First-principles data

HgZnS2 in P3m1, on the lattice of HgZnSe2
functional: HSE06 hybrid DFT
theoretical smallest direct gap: 0.686 eV

K₂As₂SnS₆ in P3̄, on the lattice of Tl2As2SnS6
functional: GGA-PBE
static dielectric constant: 12.4

rhombohedral Ba₂BiSbO₆, +1.6% biaxial strain in the (10-10) plane, other dimensions held
functional: GGA-PBEsol
lowest optical phonon at the zone centre (negative if imaginary): -26.05 cm⁻¹

cobalt nitride (Co₄N) in Pm3̄m, spins alternating (111) planes
functional: GGA-PBEsol
density of states within about 0.4 eV of the Fermi level: 1.716 states/eV per atom
largest spin moment on one atom: 1.903 μB
energy relative to the ferromagnetic start: 116.1 meV per Co atom
expt.: Co4N (Pm-3m): ordered moment 1.48 μB (film, for Co, 300 K, XMCD)

SrPtZnGa intermetallic in R3m
functional: PET-OMAD-S (machine-learned potential)
formation energy: -0.61 eV/atom

FePtNi₂ intermetallic in Pmmm
functional: EAM (force field)
volume: 11.5 Å³/atom

Sn₃SiO₈ in Cmmm
functional: SevenNet-0 (machine-learned potential)
lowest optical phonon at the zone centre (negative if imaginary): 116.8 cm⁻¹

tantalum vanadium carbide (TaVC₂) in P6̄
functional: r2SCAN meta-GGA
density: 9.886 g/cm³
mean distance to the nearest neighbour: 2.075 Å
lattice constant a: 5.060 Å
lattice constant c: 5.817 Å
mean distance from the V site to its 6 nearest neighbours: 2.077 Å

cobalt nickel silicide (CoNiSi₂) in P2₁, -1% uniaxial strain along [100]
functional: GGA-PBEsol
longest distance from Ni to its first shell of neighbours: 2.740 Å
mean transverse strain: 0.327 %

gallium aluminum selenide (GaAlSe₃) in R3̄c
functional: GGA-PBEsol
volume: 21.5 Å³/atom

tantalum titanium nitride (TaTiN₂) in P6̄
functional: GGA-PBEsol
volume: 10.8 Å³/atom

GeS2, sheet
functional: HSE06@PBE
theoretical smallest direct gap: 2.829 eV

HfZrO4 in P-4m2, +0.8% biaxial strain in the (001) plane
functional: r2SCAN meta-GGA
energy relative to the unstrained cell: 2.473 meV/atom
mean in-plane stress, positive in tension: 4.666 GPa

indium gallium oxide (InGaO₂) in R3m
functional: r2SCAN meta-GGA
density of states within about 0.2 eV of the Fermi level: 0.106 states/eV per atom

AuSbO₂ in P3m1
functional: PBEsol+D3(BJ)
theoretical band gap: 1.38 eV

stannite-type Cu₂MnSnSe₄
functional: RPBE
magnetic moment: 0.59 μB/atom

Ga₃Al₃P₄As₂ in Pmm2
functional: SevenNet-l3i5 (machine-learned potential)
formation energy: -0.50 eV/atom

ScHfFe₄ intermetallic in F4̄3m, -3% biaxial strain in the (110) plane
functional: GGA-PBEsol
magnetic moment: 0.88 μB/atom

B1 HfC, at 20 GPa
functional: MACE-MPA-0 (machine-learned potential)
volume: 11.8 Å³/atom

SiO2 in P6222
functional: TPSS
remark: doubtful
hole mass (harmonic mean over directions): 2.667 m_e

SrAs2O6 in P-31m, at 4 GPa
functional: PET-OMat-S (machine-learned potential)
lowest optical phonon at the zone centre (negative if imaginary): 128.9 cm⁻¹

zinc tin oxide (ZnSnO₃) in C2/m
functional: PBE+D3(BJ)
remark: doubtful: it includes the strain energy of another functional's geometry
formation energy: -1.55 eV/atom

BaCaC2O6 in R-3m
functional: PBEsol+D3(BJ)
hole mass (harmonic mean over directions): 2.117 m_e

ZnTiO₂Cl₂ in Pmm2
functional: PBE+D3(BJ)
formation energy: -2.00 eV/atom